DFT results

orthorhombic TiW2C2 (Immm) was studied in GAM, where its density of states within about 0.2 eV of the Fermi energy equals 0.405 states/eV per atom, its isotropically averaged Drude plasma energy equals 4.811 eV and its ρ0λ averaged over transport directions equals 11.28 10⁻¹⁶ Ω m².
rhombohedral BaNiSi2 (R3m) was studied in DFT (r2SCAN), where its density of states within about 0.2 eV of the Fermi energy equals 0.381 states/eV per atom, its average Fermi velocity equals 4.349 10⁵ m/s, its isotropically averaged Drude plasma energy equals 3.395 eV, its Drude ħω_p (ab-plane component) equals 3.854 eV, its intraband plasma frequency ωp (E ∥ c) equals 2.205 eV and its ρ0λ averaged over transport directions equals 23.15 10⁻¹⁶ Ω m².
Within AM05, Mg3Pt2Au (P4/mmm) (+1.5% biaxial strain in the (110) plane) is found to have a density of states within about 0.2 eV of the Fermi energy of 0.247 states/eV per atom, a strain-induced change in total energy of 3.884 meV per atom and a mean in-plane normal stress in the tension-positive convention of 2.506 GPa.
Within DFT (PBEsol), monoclinic TiNb2CN2 (Cm) is found to have a density of states within about 0.2 eV of the Fermi energy of 0.623 states/eV per atom, a Voigt–Reuss–Hill shear modulus of 169.7 GPa, a Young's modulus (Voigt–Reuss–Hill average) of 427.7 GPa, an isotropically averaged Drude plasma energy of 3.715 eV, a ρ0λ averaged over transport directions of 11.25 10⁻¹⁶ Ω m² and a Poisson's ratio (Hill) of 0.260.
tetragonal Mo2Ru (I4/mmm) was studied in MS2, where its density of states within about 0.2 eV of the Fermi energy equals 1.151 states/eV per atom and its average Fermi velocity equals 4.271 10⁵ m/s.
Ru3CuAl4 (P4/mmm) was studied in hybrid DFT (HSE06), where its density of states within about 0.2 eV of the Fermi energy equals 0.248 states/eV per atom.
tetragonal Ni5AsTe2 (I4/mmm) was studied in DFT (r2SCAN), where its density of states within about 0.2 eV of the Fermi energy equals 0.667 states/eV per atom.
RuPd5 (P-62m) was studied in r2SCAN+rVV10, where its density of states within about 0.2 eV of the Fermi energy equals 1.809 states/eV per atom.
orthorhombic V2B3 (Cmcm) (ε_biax = -1% in the (001) plane) was studied in hybrid DFT (HSE06), where its density of states within about 0.2 eV of the Fermi energy equals 0.287 states/eV per atom, its strain-induced change in total energy equals 3.831 meV per atom and its mean in-plane normal stress in the tension-positive convention equals -7.754 GPa.
Within LAK, trigonal LiAu2ZnAl (P3m1) (lattice parameters set to MgAu2ZnAl values) is found to have a density of states within about 0.2 eV of the Fermi energy of 0.341 states/eV per atom.
tetragonal Ti3FeAl4 (P4/mmm) was studied in vdW-DF-C09, where its density of states within about 0.2 eV of the Fermi energy equals 0.943 states/eV per atom.
Within DFT (r2SCAN), tetragonal SrMg2InZn (I4mm) is found to have a density of states within about 0.2 eV of the Fermi energy of 0.594 states/eV per atom, an isotropically averaged Drude plasma energy of 5.998 eV, a Drude ħω_p (ab-plane component) of 5.978 eV, an intraband plasma frequency ωp (E ∥ c) of 6.036 eV, a ρ0λ averaged over transport directions of 10.72 10⁻¹⁶ Ω m² and a resistivity–mean free path product in the basal plane of 10.24 10⁻¹⁶ Ω m².
Within r2SCAN-L, trigonal TiAgAl3 (P3m1) (lattice parameters set to TiCuAl3 values) is found to have a density of states within about 0.2 eV of the Fermi energy of 0.571 states/eV per atom.
tetragonal Y3Zn (P4/mmm) was studied in MS2, where its density of states within about 0.2 eV of the Fermi energy equals 1.218 states/eV per atom and its average Fermi velocity equals 2.324 10⁵ m/s.
Within DFT (r2SCAN), tetragonal MgMoIr2 (P4/mmm) is found to have a density of states within about 0.2 eV of the Fermi energy of 0.538 states/eV per atom, an average Fermi velocity of 6.213 10⁵ m/s, a Voigt–Reuss–Hill shear modulus of 123.5 GPa, a Young's modulus (Voigt–Reuss–Hill average) of 309.9 GPa, an elastic stiffness constant C11 of 430.0 GPa and an elastic stiffness constant C12 of 93.17 GPa.
Within r2SCAN+SOC, orthorhombic Pr2CuNi3B4 (C222) is found to have a density of states within about 0.2 eV of the Fermi energy of 0.729 states/eV per atom, a largest local magnetic moment (spin contribution) of 1.943 μB and a highest atom-resolved orbital moment mL in absolute value of 0.434 μB.
Within DFT-LDA, fcc copper is found to have a density of states within about 0.2 eV of the Fermi energy of 0.289 states/eV per atom and an average Fermi velocity of 11.08 10⁵ m/s.
Within PBEsol+SOC, tetragonal BaIn2Ga2 (I4/mmm) (under biaxial strain of +3.6% in the (110) plane, other dimensions fixed) is found to have a density of states within about 0.2 eV of the Fermi energy of 0.313 states/eV per atom.
Measurements on Ni (Fm-3m) find an ordered moment of 0.6 μB (for Ni, reduced to saturation at 0 K). Within optB86b-vdW, hcp nickel (P63/mmc) is found to have a density of states within about 0.2 eV of the Fermi energy of 2.041 states/eV per atom, an electron spin polarization in an energy window around EF of -83.25 % and a largest local magnetic moment (spin contribution) of 0.602 μB.
tetragonal TiWCN (I41md) was studied in rev-vdW-DF2, where its density of states within about 0.2 eV of the Fermi energy equals 0.496 states/eV per atom.
Within hybrid DFT (HSE06), orthorhombic HfVGe2 (Imm2) (remark: doubtful: it relaxed to a cell whose proportions differ from the given one's by over 8%) is found to have a density of states within about 0.2 eV of the Fermi energy of 0.538 states/eV per atom and an average Fermi velocity of 3.004 10⁵ m/s.
MoRh (P21/m) (on the lattice of TaRh) was studied in SCAN+rVV10, where its density of states within about 0.2 eV of the Fermi energy equals 0.871 states/eV per atom and its average Fermi velocity equals 4.330 10⁵ m/s.
Within r2SCAN+rVV10, trigonal TiPt2S3Se3 (P3m1) (under biaxial strain of -4.5% in the (0001) plane, other dimensions fixed) is found to have a density of states within about 0.2 eV of the Fermi energy of 0.115 states/eV per atom.
Within rev-vdW-DF2, trigonal Hf2TiSe3Te3 (P3m1) (under 1 GPa) is found to have a density of states within about 0.2 eV of the Fermi energy of 0.291 states/eV per atom.